Simulation summary

Measurements on Li2WO6Te (P21/c) find a volume of 12.21 Å³/atom (293 K, diffraction). With PBEsol, we obtain for monoclinic Li2WO6Te (space group P21/c, monoclinic) a volume per atom of 12.0 Å³ per atom.